Computed values

beta-Nb<sub>3</sub>Br<sub>8</sub> by r2SCAN+D4 (remark: without LO-TO splitting) → ω<sub>max</sub>(Γ) 306 cm^-1; vs experiment: highest zone-centre phonon 310 cm⁻¹ (300 K, polarized Raman scattering)
Be in P6<sub>3</sub>/mmc by r2SCAN-L (remark: without LO-TO splitting) → ω<sub>max</sub>(Γ) 709 cm^-1
magnetite (Fe<sub>3</sub>O<sub>4</sub>) by PET-OMat, harmonic, on a structure that the potential relaxed and DFT didn't (remark: without LO-TO splitting) → ω<sub>max</sub>(Γ) 913 cm^-1; vs experiment: highest zone-centre phonon 664.9 cm⁻¹ (magnetite, A1g Raman mode, Lorentzian fit, Raman spectroscopy)
chalcostibite CuSbS<sub>2</sub> in Pnma by PBE+D3 (remark: without LO-TO splitting) → ω<sub>max</sub>(Γ) 347 cm^-1; vs experiment: CuSbS2 (chalcostibite, Pnma): highest zone-centre phonon 335 cm⁻¹ (film, Raman)
Nd2Zr2O7 in Fd-3m by RPBE (remark: without LO-TO splitting) → ω<sub>max</sub>(Γ) 711 cm^-1
wolframite-type WNiO<sub>4</sub> by PBE+D3 (remark: without LO-TO splitting) → ω<sub>max</sub>(Γ) 824 cm^-1; vs experiment: highest zone-centre phonon 892 cm⁻¹ (monoclinic wolframite, single crystal, 300 K, polarized Raman scattering)
ZrRb<sub>2</sub>F<sub>6</sub> in P-3m1 by PBEsol (remark: without LO-TO splitting) → ω<sub>max</sub>(Γ) 569 cm^-1
orthorhombic PdSe<sub>2</sub> by PBE+D3 (remark: without LO-TO splitting) → ω<sub>max</sub>(Γ) 210 cm^-1; vs experiment: highest zone-centre phonon 271.5 cm⁻¹ (orthorhombic puckered pentagonal layered, 300 K, Raman)
B1 PbSe by B3LYP (remark: negative for an imaginary frequency, so the structure is unstable in this method; without LO-TO splitting) → ω<sub>max</sub>(Γ) -44 cm^-1; vs experiment: zone-centre TO phonon 5.4 meV (far-infrared reflection)
ZrSnS3 in Pnma by r2SCAN0 (remark: without LO-TO splitting) → ω<sub>max</sub>(Γ) 347 cm^-1; vs experiment: highest zone-centre phonon 331.5 cm⁻¹ (single crystal, 5 K, Raman)
spinel ZnGa2O4 in Fd-3m by revPBE+D3 (remark: without LO-TO splitting) → ω<sub>max</sub>(Γ) 681 cm^-1; vs experiment: highest zone-centre phonon 714 cm⁻¹ (Raman)
wulfenite (PbMoO4) in I41/a by vdW-DF-cx (remark: without LO-TO splitting) → ω<sub>max</sub>(Γ) 861 cm^-1; vs experiment: highest zone-centre phonon 876 cm⁻¹ (tetragonal wulfenite, powder, Raman spectroscopy)
Cu3N in Pm-3m by r2SCAN0 (remark: without LO-TO splitting) → ω<sub>max</sub>(Γ) 684 cm^-1; vs experiment: Cu3N (cubic anti-ReO3, Pm-3m): highest zone-centre phonon 629.1 cm⁻¹ (film, FTIR reflectivity and transmissivity)
zinc-blende CuBr by r2SCAN+D4 (remark: without LO-TO splitting) → ω<sub>max</sub>(Γ) 139 cm^-1; vs experiment: highest zone-centre phonon 138 cm⁻¹ (single crystal, 80 K, Raman)
Nb<sub>2</sub>CAs MAX phase in P6<sub>3</sub>/mmc by PET-OMat, harmonic, on a structure that the potential relaxed and DFT didn't (remark: without LO-TO splitting) → ω<sub>max</sub>(Γ) 591 cm^-1
1T-ZrSe2 in P-3m1 by HSE06+D3 (remark: without LO-TO splitting) → ω<sub>max</sub>(Γ) 268 cm^-1
rock-salt NaCl in Fm-3m by PBE+D3 (remark: without LO-TO splitting) → ω<sub>max</sub>(Γ) 177 cm^-1; vs experiment: NaCl (Fm-3m): highest zone-centre phonon 164 cm⁻¹ (film, far-infrared transmission)
spinel Cr<sub>2</sub>HgS<sub>4</sub> by BLYP (remark: without LO-TO splitting) → ω<sub>max</sub>(Γ) 342 cm^-1
rock-salt CdO by vdW-DF2 (remark: without LO-TO splitting) → ω<sub>max</sub>(Γ) 210 cm^-1; vs experiment: highest zone-centre phonon 262 cm⁻¹ (rocksalt, infrared measurements)
SnCu<sub>2</sub>S<sub>3</sub> in Cc by PET-OMat, harmonic, on a structure that the potential relaxed and DFT didn't (remark: without LO-TO splitting) → ω<sub>max</sub>(Γ) 330 cm^-1
CrBr<sub>3</sub> in R-3 by revTPSS (remark: it relaxed far from the starting structure; without LO-TO splitting) → ω<sub>max</sub>(Γ) 304 cm^-1; vs experiment: highest zone-centre phonon 278 cm⁻¹ (rhombohedral BiI3 type, single crystal, Raman spectroscopy)
perovskite YTiO3 in Pnma by r2SCAN+U, harmonic (remark: without LO-TO splitting) → ω<sub>max</sub>(Γ) 643 cm^-1; vs experiment: highest zone-centre phonon 650 cm⁻¹ (single crystal, 80 K, polarized Raman scattering)
ZnWO4 in P2/c by MS2 (remark: without LO-TO splitting) → ω<sub>max</sub>(Γ) 896 cm^-1; vs experiment: highest zone-centre phonon 908 cm⁻¹ (wolframite, monoclinic, powder, 300 K, Raman scattering)
ilmenite-type TiCoO<sub>3</sub> by r2SCAN+U, harmonic (remark: without LO-TO splitting) → ω<sub>max</sub>(Γ) 694 cm^-1; vs experiment: highest zone-centre phonon 693 cm⁻¹ (ilmenite, single crystal, 300 K, polarized Raman scattering)